Simulation summary

formula	space group	system	observed	method	remark	formation energy from the elements [eV atom⁻¹]
fluorite-type platinum dialuminide	No. 225	-	formation enthalpy = -252 kJ/mol (quoted from the de Boer and Pretorius compilations)	MACE-MPA-0 (machine-learned potential)	-	-0.90
Ni2B (dinickel boride)	No. 140	-	formation enthalpy = -63.8 kJ/mol (tetragonal, 298 K)	GGA-PBEsol	-	-0.35
TiRu	P4/nmm	-	TiRu (Pm-3m): formation enthalpy = -154 kJ/mol, or -0.7981 eV/atom (calorimetry)	GGA-PBEsol	-	-0.28
ordered LiTa0.5Nb0.5FeSn	No. 31	2 + 2 superlattice	-	r²SCAN	-	-0.10
Cs2NiRhS4	P2/m	3 + 3 superlattice	-	PET-OMat-S (machine-learned potential)	-	-0.55
BaSrZn2Si2	P4mm	-	-	r2SCAN+rVV10	doubtful: it includes the strain energy of another functional's geometry	-0.42
NaBC	No. 194	-	-	r²SCAN	-	-0.17
CoNi2InSb	P-6m2	-	-	PET-OMat-S (machine-learned potential)	-	-0.07
CaO2 (calcium dioxide)	No. 139	-	formation enthalpy = -659 kJ/mol, or -2.28 eV/atom (tetragonal)	HSE	doubtful: two programs disagree under PBEsol	-1.94
ordered TlAgSe0.5S0.5	No. 11	2 + 2 superlattice	-	HSE	-	-0.28
monoclinic Cu2SiS3	No. 9	-	-	SevenNet-0 (machine-learned potential)	-	-0.44
NiNbGe	No. 62	-	-	MS-PBEl	doubtful: it includes the strain energy of another functional's geometry	-0.58
Au2Ir3	No. 166	-	-	r²SCAN	-	0.29
Sn2AuCuU2	No. 187	1 + 1 superlattice	-	HSE	doubtful: it includes the strain energy of another functional's geometry	-0.36
LaAuInGa2	Imm2	-	-	MACE-MPA-0 (machine-learned potential)	-	-0.60
Ga6N3P2As	Pm	-	-	SevenNet-0 (machine-learned potential)	-	-0.15